DFT results

compound & symmetry & method & result & experimental value \\
\hline
Pd2Ga & Pnma, orthorhombic & LAK & E_form -0.56 eV atom⁻¹ & formation enthalpy = -193.2 kJ/mol (powder, direct synthesis calorimetry) \\
TmPt3 & Pm-3m, cubic & AM05 & E_form -1.06 eV atom⁻¹ & formation enthalpy = -364.4 kJ/mol, or -0.9442 eV/atom (powder, direct synthesis calorimetry) \\
TiRh & P4/mmm & DFT (PBEsol) & spin contribution to the Ti magnetic moment 0.00 μ_B & - \\
Ba2YCu4O8 & Cmmm & r2SCAN+D3 & E_form -1.92 eV atom⁻¹ & - \\